DFT results

compound	space group	system	observed	functional	remark	result
BaGe<sub>2</sub>Li<sub>3</sub>(001) slab	C2/m	-	-	r²SCAN	-	work function φ 1.91 eV
LiTe<sub>2</sub>Tm	P-3m1	-	-	r²SCAN+rVV10	-	atomic volume 27.7 A^3/atom
Ca2Al2O5	Ima2	-	-	HSE06	-	calculated smallest direct gap 5.31 eV
Al<sub>8</sub>NSb<sub>7</sub>	C2	-	-	r²SCAN+rVV10	-	mass density 4.36 g/cm3; formation energy with respect to competing phases 139 meV atom⁻¹; cohesive energy 3.67 eV per atom
B2 InY(110) slab	-	-	-	r²SCAN	on (110), next to In and Y	r2SCAN dissociative adsorption energy of H<sub>2</sub> (adjacent fragments) -1.13 eV
Ag<sub>2</sub>CdSe<sub>3</sub>SiTe	Cm	interstitial Al atom	-	the study of a defect (r²SCAN+rVV10, against HSE06's band edges)	-	formation energy of the defect with the Fermi level at mid-gap, under growth conditions that favour it 3.05 eV; midgap interstitial formation energy E<sub>form</sub> relative to the elemental phase 1.52 eV
EuLa<sub>2</sub>O<sub>3</sub>(10-11) slab	P-3m1	-	-	r²SCAN+rVV10	-	work function φ 2.84 eV
Cu<sub>2</sub>Ga<sub>3</sub>Mg	P4mm	-	-	r²SCAN	-	G-modulus 22 GPa; tensile modulus 61 GPa
O<sub>4</sub>WZn<sub>2</sub>	C2/c	-	-	r²SCAN+U+rVV10	-	mass density 6.82 g/cm3; formation energy with respect to competing phases 141 meV atom⁻¹
AuH<sub>2</sub>Pd<sub>2</sub>(103) slab	I4/mmm	-	-	r²SCAN	on (103), nearest to Pd	r2SCAN activation energy for dissociation of adsorbed H<sub>2</sub> 0.42 eV; E<sub>a</sub>(H<sub>2</sub>(g) dissociative adsorption, r2SCAN) 0.278 eV; TS energy for H<sub>2</sub> bond scission calculated with the r2SCAN meta-GGA 0.28 eV
Cr<sub>3</sub>Mo<sub>13</sub>	Amm2	-	-	r²SCAN	-	mass density 9.64 g/cm3; formation energy with respect to competing phases 88 meV atom⁻¹; cohesive energy 5.14 eV per atom; N(E<sub>F</sub>) 0.41 per eV per atom
Hg<sub>8</sub>Te<sub>12</sub>TiZn<sub>3</sub>(01-1) slab	P1	-	-	r²SCAN+rVV10	-	surface formation energy 0.37 J/m^2
Ag<sub>2</sub>Al<sub>7</sub>Ca<sub>3</sub>(10-11) slab	R-3m	-	-	r²SCAN	-	r2SCAN E<sub>ads</sub>(H<sub>2</sub>, molecular) -0.10 eV
BaNb2O3(PO4)2	R-3m	-	-	r²SCAN	-	mass density 3.95 g/cm3; formation energy with respect to competing phases 4 meV atom⁻¹; cohesive energy 6.16 eV per atom
Cu<sub>8</sub>GaIr<sub>8</sub>O<sub>48</sub>Sr<sub>15</sub>	P1	-	-	r²SCAN+U	the magnetic order is undecided	magnetization M 0.00 μ_B/atom
O<sub>8</sub>SrTe<sub>3</sub>	P4<sub>2</sub>/m	-	-	G0W0 with the Bethe-Salpeter equation (from r²SCAN)	-	calculated optical gap E<sub>opt</sub> from G_0W_0 plus the Bethe-Salpeter equation 3.93 eV; lowest direct excitonic transition energy from G₀W₀ and the Bethe–Salpeter equation 3.98 eV; calculated excitonic binding energy entering the optical bandgap 0.42 eV
HfNTa	P4/nmm	-	-	PBEsol	-	bulk modulus K 239 GPa
Cs<sub>3</sub>FeO<sub>3</sub>(011) slab	P2<sub>1</sub>/c	-	-	r²SCAN	-	surface formation energy 0.30 J/m^2
CoIr<sub>4</sub>	I4/m	-	-	r²SCAN	-	bulk modulus K 332 GPa
CdCsSe<sub>3</sub>Y	Cmcm	-	volume = 30.91 Å³/atom (153 K, diffraction)	HSE06+D3	-	atomic volume 29.7 A^3/atom
Y2ZrN3	I4/mmm	-	-	r²SCAN	-	atomic volume 13.7 A^3/atom
Y4ZnSi3	Pmm2	interstitial He	-	r²SCAN	-	binding energy of a single interstitial He atom -1.42 eV; relaxation volume of one He interstitial 3.2 Å³; net spin moment change of the simulation cell after inserting one helium atom -0.39 μ_B
AgInS<sub>4</sub>Zn<sub>2</sub>(101) slab	I-42m	-	-	the study of adsorption in HSE06+D4 (starting from r²SCAN's structures)	-	adsorption energy E<sub>ads</sub> of CO calculated using HSE06 with the D4 dispersion correction -0.51 eV
MnO<sub>11</sub>P<sub>4</sub>	P-1	neutral O-site vacancy	-	r²SCAN+U	-	total magnetic moment difference (cell with one vacancy minus perfect cell) 0.00 μ_B